DFT results

PET-OMAD-S (machine-learned potential) gives orthorhombic TaHfNbC3 (space group Imm2) a softest optical mode frequency at q = 0 (negative if unstable) of 130.7 cm-1.
PET-MAD-S 1.6 (machine-learned potential) gives monoclinic Sc4AsP2Bi (space group P2/m) a cell volume per atom of 21.1 Å^3/atom.
DFT-r2SCAN gives tetragonal CdZnMg2S4 (space group I-4) a mean clamped-ion dielectric constant of 4.515, a direction-averaged n(0) of 2.125 and an extraordinary minus ordinary refractive index of 0.010.
DFT-PBEsol gives rhombohedral TaAg3SSe3 (space group R3m) a directionally averaged hole effective mass (harmonic mean) of 0.621 m₀, a Hill shear modulus of 12.60 GPa, an E_Hill of 32.60 GPa, a stiffness matrix element C11 of 40.85 GPa and a stiffness matrix element C12 of 15.43 GPa.
PET-OMAD-S (machine-learned potential) gives tetragonal InScY2N4 (space group I4/mmm) a bulk modulus K of 162 GPa.
HLE17 gives trigonal Al2GaP3 (space group P31m) a calculated electronic band gap of 2.54 eV.
EAM (force field) predicts that orthorhombic PtCo5Mo2 (space group Amm2) (remark: doubtful: it relaxed to a cell whose proportions differ from the given one's by over 8%) has a cell volume per atom of 12.7 Å^3/atom.
DFT-r2SCAN predicts that rhombohedral Al2InBP4 (space group R3m) (remark: without LO-TO splitting) has a top zone-centre optical mode of 726 cm-1.
PBEsol+DMFT gives monoclinic GaAl2Zn6V3 (space group C2/m) a calculated electronic band gap of 0.00 eV.
DFT-r2SCAN gives rhombohedral GaIn3AsSb3 (space group R3m) a cell volume per atom of 31.9 Å^3/atom.
DFT-r2SCAN gives monoclinic ZnMgPd4Ca4 (space group C2/m) a density of states within about 0.2 eV of the Fermi energy of 0.387 states/eV per atom.
TM gives cubic GaCa3O (space group Pm-3m) (biaxial ε∥ = +1.6%, (001) plane) a density of states within about 0.2 eV of the Fermi energy of 0.670 states/eV per atom.
DFT-PBEsol predicts that orthorhombic SnHf2SiO8 (space group Cmm2) has a transverse elastic wave velocity in the polycrystal of 3.811 km/s and an elastic Debye temperature θD of 566.0 K.
DFT-PBEsol gives tetragonal Rh2TiY (space group P4/mmm) a density of states within about 0.2 eV of the Fermi energy of 0.850 states/eV per atom, a Fermi velocity averaged over the Fermi surface of 3.031 10⁵ m/s, a Hill shear modulus of 47.39 GPa, an E_Hill of 128.8 GPa, a stiffness matrix element C11 of 223.4 GPa and a stiffness matrix element C12 of 105.2 GPa.
PET-OMAD-S (machine-learned potential) predicts that chalcopyrite SnCdP2 (space group I-42d) has a heat of formation of -0.09 eV per atom. When it is measured, the formation enthalpy is -89.8 kJ/mol, or -0.233 eV/atom.
PBE0 gives hexagonal YLaO3 (space group P-6m2) a cell volume per atom of 20.5 Å^3/atom.
WC gives 3R-CuLaO2 (under uniaxial strain of +3% in the [11-20] direction) (remark: without LO-TO splitting) a top zone-centre optical mode of 641 cm-1. When unstrained CuLaO2 (3-layer polytype, R-3m) is measured, the highest zone-centre phonon is 652 cm⁻¹ (powder, Raman).
DFT-PBEsol gives trigonal CdAs2O6 (space group P-31m) a softest optical mode frequency at q = 0 (negative if unstable) of 133.4 cm-1, a lattice thermal conductivity (κxx + κyy + κzz)/3 at 300 K of 10.49 W/mK, a κph(300 K) perpendicular to the c axis of 12.94 W/mK, a lattice thermal conductivity parallel to c (300 K) of 5.595 W/mK and an isotropic average of the lattice thermal conductivity tensor at 300 K in the absence of isotopic disorder of 10.64 W/mK.
r2SCAN+rVV10 gives Mg2RuIn3 (space group R-3m) a heat of formation of -0.04 eV per atom.
PET-OMat-S (machine-learned potential) gives hexagonal Al6Ga2Fe (space group P-62m) a cell volume per atom of 15.9 Å^3/atom.
DFT-PBEsol gives Rb4NbO4 (space group C2/m) (remark: without LO-TO splitting) a top zone-centre optical mode of 702 cm-1.
WC gives monoclinic BiInSb2O6 (space group Pc) (remark: doubtful: it includes the strain energy of another functional's geometry) a mixing enthalpy with respect to Pna21 BiSbO3 and Pna21 InSbO3 of 20.52 meV per atom.
TPSS predicts that tetragonal Ru4Ca2Sr2Si3Ge (space group I4mm) has a density of states within about 0.4 eV of the Fermi energy of 0.434 states/eV per atom.
r2SCAN+SOC predicts that Ag2AcLaSe4 (space group P2/m) has a heat of formation of -1.44 eV per atom.